With PBEsol+D3, we obtain for neutral V_{Al} in AlGa₂N₃ (#44) (30-atom cell) a net spin magnetic moment per cell of 3 μ_B and a maximum spin magnetic moment on a single atom of 0.629 μ_B. Calculations on Ga_{Si} in α-cristobalite silicon(IV) oxide (#92) (25% Ga) with PBE+D3 yield a net spin magnetic moment per cell of 1 μ_B and a maximum spin magnetic moment on a single atom of 0.195 μ_B. Calculations on scheelite-type strontium molybdate(VI) with PBE yield a lattice parameter a of 5.464 Å, a length of lattice vector c of 12.19 Å, a density ρ of 4.519 g/cm^3, a mean nearest-neighbour (NN) spacing of 1.924 Å and a shortest nearest-neighbor distance of 1.785 Å. In experiments on it, a = 5.403, c = 12.041 Å (powder XRD) and the density is 4.662 g/cm³ (scheelite). Calculations on a two-dimensional (2D) nanosheet of Sb₄S₃Se₃ (#10) (1 layer) with PBE+D3(BJ) yield an electron effective mass m* of 0.15 m0.